- rhodium scandium bromide RhScBr6 (C2, monoclinic): rVV10 min. optical phonon freq. at Γ (imag. as negative) 61.55 cm⁻¹
- cesium sodium lithium selenide Cs4Na3LiSe4 (I-42m, tetragonal): r²SCAN enthalpy of formation -1.33 eV per atom
- 4H-GaSe, +2% uniaxial strain along [11-20]: rVV10 calculated VBM–CBM gap 0.17 eV [measured: GaSe (P63mc): band gap = 2.3 eV (film, 3 layers, 77 K, scanning tunnelling spectroscopy)]
- Mg-Hf-Ir-Al compound MgHfIrAl (F-43m, cubic): OFR2 mean atomic volume 16.1 Å³/atom
- PtAu2Al (I4/mcm): HISS mean atomic volume 15.9 Å³/atom
- Sc-Mn-Ni-Rh compound Sc2Mn2NiRh3 (Fmmm, orthorhombic): optB86b-vdW net spin moment 1.12 μB per atom
- CuPt3 (Pmmm): GGA-PBEsol shear sound speed (polycrystalline) 1.872 km s⁻¹, elastic-constant Debye temperature T_D 259.6 K
- scandium lithium oxide ScLiO2 (P6_3/mmc, hexagonal): MACE-MPA-0 (machine-learned potential) min. optical phonon freq. at Γ (imag. as negative) -72.85 cm⁻¹